Calculated properties

monoclinic lithium carbonate
functional: PBE0
cell volume per atom: 10 Å^3/atom
expt.: volume = 9.74 Å³/atom (diffraction)